Simulation summary

Task: estimate the rev-vdW-DF2 result for B1 Te1 (R-3m, No. 166) (remark: without LO-TO splitting).
Answer: highest Γ-point phonon frequency 990 cm-1

Task: estimate the MS2 result for B2 Ba1 Rh2 (I4/mmm, No. 139) (remark: doubtful: it includes the strain energy of another functional's geometry).
Answer: formation energy per atom -0.36 eV atom⁻¹

Task: estimate the r2SCAN result for Fe1 Ga1 Si1 (F-43m, No. 216) (keeping the FeGaGe lattice) (remark: doubtful: the cells may be in different spin or electronic states, so their differences needn't come from the stated change).
Answer: lowest zone-center optical phonon frequency (negative if imaginary) 215.6 cm-1

Q: What does LDA give for Rb2TiBr4Cl2 (I4/mmm)?
A: The electron effective mass is 1.72 m₀.

Q: What does PBEsol give for Co1 Mn2 Ni1 (I-4m2, No. 119) (remark: doubtful)?
A: The calculated VBM–CBM gap is 0.00 eV.

Q: What does r2SCAN give for α-magnesium sulfate (under 2.5 GPa)?
A: The longest S–X distance (X = first-shell neighbor) is 1.494 Å and the volumetric strain is -3.072 %.

Task: estimate the r2SCAN result for Ag1 Bi1 Li1 Na1 (F-43m, No. 216).
Answer: formation energy per atom -0.37 eV atom⁻¹

Q: What does PET-OMat-S (machine-learned potential) give for Ag3 O4 Sb1 (P-43n, No. 218) (ε_[110] = -1%, uniaxial)?
A: The atomic volume is 16.0 Å³ per atom.

Q: What does evGW@r²SCAN give for As2 Hg1 Na2 Rb2 (R-3m, No. 166)?
A: The calculated minimum direct energy gap is 1.826 eV.

Q: What does r2SCAN give for B1 Ga5 In1 P7 (R3m, No. 160)?
A: The formation energy per atom is -0.35 eV atom⁻¹.

Q: What does r2SCAN give for Al1 As2 In3 Sb2 (Pmm2, No. 25) (ε_[010] = +2%, uniaxial)?
A: The longest Sb–X distance (X = first-shell neighbor) is 2.804 Å and the average transverse strain is -0.549 %.

Task: estimate the MACE-MPA-0 (machine-learned potential) result for CuSn2 (Pnnm) (remark: doubtful: it relaxed to a cell whose proportions differ from the given one's by over 8%).
Answer: lowest zone-center optical phonon frequency (negative if imaginary) 43.21 cm-1

Task: estimate the PBEsol result for BeCdZn2S4 (Cm).
Answer: transverse acoustic velocity v_T in polycrystalline form 2.792 km/s and Θ_D (elastic) 348.0 K

Task: estimate the r2SCAN result for As1 B2 In2 P3 (R3m, No. 160).
Answer: lowest zone-center optical phonon frequency (negative if imaginary) 33.70 cm-1

When AuSO4 (Pbca) is measured, the volume is 14.71 Å³/atom (diffraction).
Q: What does vdW-DF-cx+U give for gold(II) sulfate (I-4, No. 82)?
A: The atomic volume is 13.2 Å³ per atom.

Q: What does MACE-MPA-0 (machine-learned potential) give for As2 Ba1 Sb2 Sr3 Zn2 (Pm, No. 6)?
A: The formation energy per atom is -0.87 eV atom⁻¹.

Task: estimate the PBEsol result for Ca1 Pb2 Sn1 Te4 (P2/m, No. 10).
Answer: atomic volume 32.5 Å³ per atom

Task: estimate the LDA result for GeSi3O8 (Pmmm).
Answer: formation energy per atom -2.78 eV atom⁻¹

Q: What does LDA give for MgAlNS (P4/mmm)?
A: The atomic volume is 12.3 Å³ per atom.

Q: What does MS2 give for Ge1 Si2 Sn2 (R-3m, No. 166)?
A: The atomic volume is 25.9 Å³ per atom.

Task: estimate the PBEsol+DMFT result for Mn2 O6 Zr1 (P-31m, No. 162) (under 7.5 GPa) (remark: not the ground state).
Answer: max. long-lived d moment (PM state) 2.890 μB and maximum short-time (τ = 0) d-shell moment 3.095 μB

As measured, V2O3 (R-3c) has a plasma energy of 1.34 eV (single crystal, in the basal plane, 200 K, reflectance).
Task: estimate the PBEsol result for vanadium sesquioxide (Immm, No. 71).
Answer: density of states within about 0.2 eV of the Fermi energy 0.462 states/eV per atom, isotropically averaged Drude plasma energy 3.002 eV and orientation-averaged ρλ product 15.11 10⁻¹⁶ Ω m²

Q: What does PBEsol give for Ge1 Mg1 Na2 Te4 (I-4, No. 82) (remark: doubtful)?
A: The static relative permittivity is 13.9.

Task: estimate the SevenNet-l3i5 (machine-learned potential) result for RuIr4 (R-3m) (remark: without LO-TO splitting).
Answer: highest Γ-point phonon frequency 215 cm-1

Task: estimate the r2SCAN result for Fe2 Si1 Sn3 (I4mm, No. 107).
Answer: formation energy per atom 0.22 eV atom⁻¹

Task: estimate the PET-OMat-S (machine-learned potential) result for Mg3 Pd4 Zr1 (P4/mmm, No. 123).
Answer: Voigt–Reuss–Hill shear modulus 20.79 GPa, Young's modulus (Voigt–Reuss–Hill average) 58.17 GPa, elastic modulus C11 99.34 GPa, elastic modulus C12 95.84 GPa, elastic modulus C13 89.67 GPa and elastic modulus C33 118.4 GPa

Task: estimate the HSE06 result for Cu4 Ge2 Ti3 (P-62m, No. 189).
Answer: atomic volume 14.1 Å³ per atom

Q: What does r2SCAN give for Mg1 Se2 Zn1 (P3m1, No. 156)?
A: The D_calc is 4.201 g/cc, the average nearest-neighbour interatomic distance is 2.485 Å, the a is 4.100 Å, the lattice parameter c is 6.722 Å and the min. NN distance for Zn is 2.457 Å.

Q: What does PET-MAD-S 1.6 (machine-learned potential) give for Cu2 S2 Si1 Te2 Zn1 (C2, No. 5)?
A: The atomic volume is 21.9 Å³ per atom.

Q: What does PET-OMat-S (machine-learned potential) give for HfAu4 (I4/m) (+0.5% uniaxial strain along [001]) (remark: without LO-TO splitting)?
A: The highest Γ-point phonon frequency is 130 cm-1.

Task: estimate the MACE-MPA-0 (machine-learned potential) result for Ag2 Sb1 Sn1 (Fm-3m, No. 225).
Answer: atomic volume 23.2 Å³ per atom

Q: What does r2SCAN give for Hf1 N2 Sc2 (Immm, No. 71)?
A: The atomic volume is 13.9 Å³ per atom.